First-principles data

## cubic Rb₂SeBr₆ (space group No. 225)
r2SCAN results
volume: 33.4 Å^3/atom

## anti-CdI2-type Ag₂F
PBE results
K0: 80 GPa

## Fe6B2Sn5 (space group Amm2)
PBE results
unit cell dimension a: 5.220 angstrom
lattice parameter b: 11.32 angstrom
length of lattice vector c: 6.517 angstrom

## trigonal PtSnSSe₃ (space group No. 156)
r2SCAN+D3(BJ) results
formation energy per atom: -0.47 eV atom⁻¹

## orthorhombic VAsO₅ (space group No. 31), -2.25% (001) biaxial strain
PET-OMat-S+D3(BJ) (machine-learned potential) results
strain energy Es: 3.172 meV atom⁻¹
average in-plane stress (tensile positive): -1.671 GPa

## Li3Ni3OF7 (space group R3m)
r2SCAN results
net magnetization: 0.43 μ_B/atom

## trigonal MoWSe₃Te (space group No. 156), +1.6% (0001) biaxial strain
rev-vdW-DF2 results
unit cell dimension a: 3.415 angstrom
length of lattice vector c: 13.20 angstrom
mass density: 8.030 g/cc
avg. NN distance rNN: 2.590 angstrom
shortest W–neighbor distance in the first coordination shell: 2.560 angstrom
longest W bond length in the first coordination shell: 2.726 angstrom

## cubic SnHfCa₂O₆ (space group No. 225)
revPBE results
computed Eg^dir: 3.928 eV

## Mg2CdPAs (space group P3m1), +2.4% biaxial strain in the (0001) plane, other dimensions held
SevenNet-l3i5 (machine-learned potential) results
strain energy Es: 10.05 meV atom⁻¹
average in-plane stress (tensile positive): 2.969 GPa

## monoclinic ZrHfS₄ (space group No. 10), at the lattice parameters of HfTiS₄
PBE+D3(BJ) results
remark: without LO-TO splitting
highest optical phonon frequency at Γ: 352 cm⁻¹

## monoclinic ZrHfCN (space group No. 6), +1% strain applied along the [010] axis
PBE results
density of states within about 0.4 eV of the Fermi energy: 0.236 states/eV per atom

## 1T-PtSe2 (space group P-3m1)
LDA results
remark: without LO-TO splitting
highest optical phonon frequency at Γ: 219 cm⁻¹

## clinopyroxene MgGeO₃, under an applied pressure of 4.5 GPa
PBE results
longest Mg bond length in the first coordination shell: 2.168 angstrom
volume change: -3.673 %

## Bi₂ZrHfICl, 2D slab
optB88-vdW results
density of states within about 0.2 eV of the Fermi energy: 0.500 states/eV per atom

## CrFeCo4Ge2 (space group R-3m), -1% biaxial strain in the (0001) plane
PET-OMat-S (machine-learned potential) results
volume: 11.7 Å^3/atom

## CsCl-type AuLu, +1% (001) biaxial strain
r2SCAN results
density of states within about 0.2 eV of the Fermi energy: 0.462 states/eV per atom
mean Fermi velocity ⟨vF⟩: 7.738 10⁵ m/s
average in-plane stress (tensile positive): 0.882 GPa

## wurtzite AlSb
HSE06 results
computed Eg^dir: 1.557 eV
experiment: AlSb (F-43m): smallest direct gap 2.22 eV (single crystal, 300 K, p-type, electroreflectance)

## trigonal MgGeN₂ (space group No. 156), -1.5% (0001) biaxial strain
MACE-MPA-0+D3(BJ) (machine-learned potential) results
volume: 11.9 Å^3/atom

## rhombohedral GeSe, +1% (0001) biaxial strain
GW (G0W0@PBE) results
remark: doubtful: the gap is so narrow that the bands may be crossed or inverted
computed band-gap energy: 0.14 eV
experiment: unstrained GeSe (orthorhombic, Pnma): band gap 1.14 eV (single crystal)

## tetragonal PbHg₂P₂ (space group No. 115)
AM05 results
density of states within about 0.2 eV of the Fermi energy: 0.432 states/eV per atom

## orthorhombic PbCdPt (space group No. 74)
LDA results
volume: 20.7 Å^3/atom

## SiO2 (space group C2221), -4.5% biaxial strain in the (100) plane, other dimensions held
r2SCAN results
computed band-gap energy: 6.41 eV
experiment: unstrained SiO2 (amorphous): band gap 8.9 eV (approximate)

## wurtzite InN (space group P63mc), at 3 GPa
PBEsol results
volume: 15.1 Å^3/atom
experiment: InN (P63mc) at ambient pressure: volume 15.39 Å³/atom (diffraction)

## orthorhombic ZnMgBr₄ (space group No. 65)
SevenNet-l3i5 (machine-learned potential) results
remark: without LO-TO splitting
highest optical phonon frequency at Γ: 278 cm⁻¹

## Ge3SiC (space group R3m), -3% uniaxial strain along [0001]
PBEsol results
average Poisson strain: 0.657 %

## tetragonal AlLiI₄ (space group No. 109)
PBE+D3(BJ) results
formation energy per atom: -1.04 eV atom⁻¹

## tetragonal Hf₂CaBaO₆ (space group No. 121), at the lattice parameters of SrCaHf₂O₆
r2SCAN+rVV10 results
computed band-gap energy: 4.78 eV

## cubic Ga₂Au₆Gd₃ (space group No. 229)
PBE+U results
unit cell dimension a: 9.884 angstrom

## cubic AlOs₂Mo (space group No. 225)
PBEsol results
volume: 14.2 Å^3/atom

## orthorhombic Al₆MoNb (space group No. 65)
PBEsol results
density of states within about 0.2 eV of the Fermi energy: 0.399 states/eV per atom
shear modulus (VRH average): 96.34 GPa
polycrystalline Young's modulus (Hill): 235.1 GPa
ν_VRH: 0.220
longitudinal sound speed in the polycrystalline material: 7.496 km/s
transverse elastic wave velocity in the polycrystal: 4.490 km/s

## orthorhombic AuRbSe (space group No. 63), +0.8% (100) biaxial strain
PBEsol results
volume: 32.5 Å^3/atom
experiment: unstrained AuRbSe (Cmcm): volume 31.76 Å³/atom (diffraction)

## orthorhombic Bi₄Cu₇Mn (space group No. 38)
PBE results
volume: 18.4 Å^3/atom